formula	symmetry	method	remark	result	observed
CrAu4	I4/m	DFT (r2SCAN)	-	largest atomic moment 3.78 μB; magnetisation 0.00 T; size of the spin polarisation at Fermi level 0.0 %; lead of parallel spins over the best other order -98 meV per magnetic atom	ordered moment 3.2 μB (Au4X structure, for Cr, literature magnetic measurement)
GdHgCd2	No. 63	DFT (r2SCAN)	-	largest atomic moment 7.20 μB; magnetisation 0.00 T; size of the spin polarisation at Fermi level 0.0 %; lead of parallel spins over the best other order -9 meV per magnetic atom	-
Mg2VO3	No. 164	hybrid DFT (HSE06)	-	largest atomic moment 2.17 μB; magnetisation 0.00 T; lead of parallel spins over the best other order -285 meV per magnetic atom	-
AgTcO(PO4)	Pna21	DFT (r2SCAN)	-	largest atomic moment 1.29 μB; magnetisation 0.00 T; lead of parallel spins over the best other order -279 meV per magnetic atom	-
Rb2MnI6	No. 87	r²SCAN+rVV10	-	largest atomic moment 3.64 μB; magnetisation 0.10 T; size of the spin polarisation at Fermi level 34 %; lead of parallel spins over the best other order 1 meV per magnetic atom	-
CaCoF4	No. 88	r²SCAN+U	-	largest atomic moment 2.60 μB; magnetisation 0.00 T; lead of parallel spins over the best other order -2 meV per magnetic atom	-
Ra2TiReO6	Cmm2	r²SCAN+U	-	largest atomic moment 1.18 μB; magnetisation 0.00 T; lead of parallel spins over the best other order -373.7 meV per magnetic atom	-
FeCoSi	No. 194	DFT (r2SCAN)	-	largest atomic moment 2.69 μB; magnetisation 1.14 T; size of the spin polarisation at Fermi level 45 %; lead of parallel spins over the best other order 17 meV per magnetic atom	-
Li2NiMn3O8	No. 166	r²SCAN+U	-	largest atomic moment 2.65 μB; magnetisation 0.60 T; lead of parallel spins over the best other order -27 meV per magnetic atom	LiNi0.5Mn1.5O4 (cation-ordered cubic spinel, P4332): ordered moment 2.8 μB (for Mn, 5 K, neutron powder diffraction), saturation moment per atom 0.4571 μB (powder, 2 K, VSM magnetization isotherm)
Li5V2Si2O10	No. 25	r²SCAN+U	-	largest atomic moment 1.45 μB; magnetisation 0.00 T; lead of parallel spins over the best other order -1 meV per magnetic atom	-
Fe3Co3Si4	No. 12	DFT (r2SCAN)	-	largest atomic moment 2.90 μB; magnetisation 0.78 T; size of the spin polarisation at Fermi level 87 %; lead of parallel spins over the best other order 39 meV per magnetic atom	-
Cr3TeI3Br4	No. 156	r²SCAN+rVV10	the magnetic order is undecided	largest atomic moment 3.02 μB; magnetisation 0.00 T; lead of parallel spins over the best other order 0.0 meV per magnetic atom	-
MnCo4Ga2Al	No. 123	DFT (r2SCAN)	-	largest atomic moment 3.22 μB; magnetisation 0.00 T; size of the spin polarisation at Fermi level 0.0 %; lead of parallel spins over the best other order -18 meV per magnetic atom	-
GdTh2B6C3	No. 191	DFT (r2SCAN)	-	largest atomic moment 6.96 μB; magnetisation 0.58 T; size of the spin polarisation at Fermi level 16 %; lead of parallel spins over the best other order 3 meV per magnetic atom	-
RbRuCl6	No. 148	r²SCAN+rVV10	-	largest atomic moment 1.73 μB; magnetisation 0.00 T; lead of parallel spins over the best other order -34 meV per magnetic atom	-
ThCo3Cu2	No. 160	DFT (r2SCAN)	-	largest atomic moment 1.63 μB; magnetisation 0.00 T; size of the spin polarisation at Fermi level 0.0 %; lead of parallel spins over the best other order -18 meV per magnetic atom	-
YFe2P2	I4/mmm	DFT (r2SCAN)	-	largest atomic moment 1.02 μB; magnetisation 0.00 T; size of the spin polarisation at Fermi level 0.0 %; lead of parallel spins over the best other order -7 meV per magnetic atom	-
CaMn2B6	No. 71	DFT (r2SCAN)	-	largest atomic moment 2.09 μB; magnetisation 0.00 T; size of the spin polarisation at Fermi level 0.0 %; lead of parallel spins over the best other order -95.7 meV per magnetic atom	-
Eu2NH2	No. 164	DFT (r2SCAN)	the magnetic order is undecided	largest atomic moment 6.34 μB; magnetisation 0.00 T; size of the spin polarisation at Fermi level 0.0 %; lead of parallel spins over the best other order -1 meV per magnetic atom	-
MnGeTe3	No. 148	DFT (PBE)	-	largest atomic moment 3.51 μB; magnetisation 0.27 T; size of the spin polarisation at Fermi level 68 %; lead of parallel spins over the best other order 22 meV per magnetic atom	-
FeIrF6	No. 148	r²SCAN+U	-	largest atomic moment 4.03 μB; magnetisation 0.59 T; lead of parallel spins over the best other order 1 meV per magnetic atom	-
GdMg5Bi4	P-3m1	r²SCAN+rVV10	the magnetic order is undecided	largest atomic moment 7.26 μB; magnetisation 0.00 T; size of the spin polarisation at Fermi level 0.0 %; lead of parallel spins over the best other order 0.0 meV per magnetic atom	-
Na2VTeO6	No. 14	DFT (r2SCAN)	-	largest atomic moment 0.79 μB; magnetisation 0.11 T; lead of parallel spins over the best other order 5 meV per magnetic atom	-
CuTiCl6	No. 4	r²SCAN+U	-	largest atomic moment 0.53 μB; magnetisation 0.00 T; lead of parallel spins over the best other order -9 meV per magnetic atom	-